Simulation summary

formula  symmetry  experimental value  functional  atomic volume [A^3/atom]
KGeIO$_6$  P312, no. 149  -  HSE06 hybrid DFT  14.8
hexagonal YGaO$_3$  P6$_3$cm, no. 185  -  HSE06 hybrid DFT  12.2
Ag$_2$HgGeSe$_4$  I$\bar{4}$, no. 82  -  HSE06 hybrid DFT  26.8
CeMgCu2  P63/mmc  -  r2SCAN meta-GGA  19.7
Pr$_3$Pt$_4$  R$\bar{3}$, no. 148  -  r2SCAN meta-GGA  22.8
ordered MgGe$_{0.5}$Si$_{0.5}$As$_2$  I$\bar{4}$, no. 82  -  r²SCAN+rVV10  23.8
GaAl3As4  P-43m  -  HSE06 hybrid DFT  22.9
ordered Cd$_{0.25}$Zn$_{0.75}$S  P$\bar{4}$3m, no. 215  -  HSE06 hybrid DFT  21.3
AgAsO2  Pbca  -  r2SCAN meta-GGA  16.9
antimony trisulfide  Pnma, no. 62  volume 24.25 Å³/atom (173 K, diffraction)  HSE06+D3  23.0
La2Mg2Al15  R-3m  -  r2SCAN meta-GGA  18.8
Ca$_3$Zn$_2$P$_4$  C2/m, no. 12  -  r2SCAN meta-GGA  20.3
GaCrO3  R-3  -  r²SCAN+U  9.7
hexaindium heptasulfide  P2$_1$/m, no. 11  volume 22.86 Å³/atom (diffraction)  r²SCAN+rVV10  22.9
Mg$_5$Ru  C2/m, no. 12  -  r2SCAN meta-GGA  19.4
Zr$_5$Bi  Cmmm, no. 65  -  r2SCAN meta-GGA  23.3
Zr$_5$Ga$_2$C$_3$  R$\bar{3}$m, no. 166  -  r2SCAN meta-GGA  16.2
MnTi$_2$O$_6$  C2/m, no. 12  -  r²SCAN+U  9.3
MgSb$_2$Te$_4$  R$\bar{3}$m, no. 166  -  r2SCAN meta-GGA  32.2
Mn$_4$Fe$_2$Ga$_3$  I4/mmm, no. 139  -  r2SCAN meta-GGA  13.6
LiNb$_2$O$_5$  P1, no. 1  -  r2SCAN meta-GGA  11.6
Sr$_4$Pd$_5$PtP$_6$  Immm, no. 71  -  r2SCAN meta-GGA  19.1
CdGa$_4$Sb$_4$Se  R3m, no. 160  -  r²SCAN+rVV10  28.4
RbK₂GdV₂O₈  P3̄m1, trigonal  volume 17.03 Å³/atom (diffraction)  r²SCAN+U  16.9
Mg3Al4O9  Cmm2  -  HSE06 hybrid DFT  11.1
SrLu$_2$S$_4$  Pnma, no. 62  -  r2SCAN meta-GGA  23.4
Pm$_3$Er  P6$_3$/mmc, no. 194  -  r2SCAN meta-GGA  34.4
Hf$_3$Te$_2$  I4/mmm, no. 139  -  optB86b-vdW  24.5
ordered BaHf$_{0.5}$Ti$_{0.5}$O$_3$  P4mm, no. 99  -  r2SCAN meta-GGA  13.8
VFe  Pm-3m  volume 12.32 Å³/atom (diffraction)  r2SCAN meta-GGA  12.6
Ba3SnN  P63/mmc  -  r²SCANh  34.6
BaSr3Zr4O12  Pm  -  r2SCAN meta-GGA  14.2